Calculated properties

Cu3 O6 Y1 (space group C2/c, No. 15) by DFT-r2SCAN → volume 11.3 Å³ per atom
MoNi3As3 (space group Pnma) by r2SCAN+rVV10 → volume 13.8 Å³ per atom
Os2 Si1 (space group P63/mmc, No. 194) by DFT-r2SCAN → volume 13.5 Å³ per atom
Ga1 Mo1 O6 Y1 (space group P21/c, No. 14) by DFT-r2SCAN → volume 15.0 Å³ per atom
Au1 Fe1 Pd6 (space group Fm-3m, No. 225) by DFT-r2SCAN → volume 15.0 Å³ per atom
Ca3 Co2 O5 (space group Pmn21, No. 31) by r2SCAN+U → volume 13.0 Å³ per atom
Al2 Mg1 Mn1 O6 (space group R-3, No. 148) by DFT-r2SCAN → volume 9.0 Å³ per atom
Bi1 Se5 Sr2 Y1 (space group Pnma, No. 62) by DFT-r2SCAN → volume 29.7 Å³ per atom
Mn6AlVO16 (space group Fmmm) by r2SCAN+U → volume 9.2 Å³ per atom
N2 Ti1 V1 (space group P63/mmc, No. 194) by DFT-r2SCAN → volume 9.2 Å³ per atom
Ni4 Pt3 (space group R3, No. 146) by DFT-r2SCAN → volume 12.9 Å³ per atom
C2 Fe1 Sc1 (space group P63/mmc, No. 194) by DFT-r2SCAN → volume 10.4 Å³ per atom
As1 Sb1 Se4 (space group P21, No. 4) by r2SCAN+rVV10 → volume 27.0 Å³ per atom
ε-ZrH2 by DFT-r2SCAN → volume 9.2 Å³ per atom [measured: volume = 9.09 Å³/atom (diffraction)]
SrCuO (space group P4/nmm) by DFT-r2SCAN → volume 15.6 Å³ per atom
Hf1 Mg2 O6 V2 (space group Pnma, No. 62) by r2SCAN+U → volume 10.8 Å³ per atom
Co1 Ni5 Si3 (space group Amm2, No. 38) by DFT-r2SCAN → volume 10.7 Å³ per atom
H12 Rh6 Y1 (space group R-3, No. 148) by DFT-r2SCAN → volume 8.0 Å³ per atom
CoAl2Si (space group P-3c1) by DFT-r2SCAN → volume 13.0 Å³ per atom
Ir2 O7 Sn1 (space group P21/c, No. 14) by r2SCAN+rVV10 → volume 11.0 Å³ per atom
Mn7Se8 (space group C2/m) by DFT-PBEsol → volume 17.6 Å³ per atom
N1 O4 Zr1 (space group P-1, No. 2) by r2SCAN+rVV10 → volume 12.4 Å³ per atom
Li2 Ni1 O12 P4 (space group Pnma, No. 62) by DFT-HSE06 → volume 11.6 Å³ per atom
In3 Ni2 Sc4 Si1 (space group Pm, No. 6) by DFT-r2SCAN → volume 18.9 Å³ per atom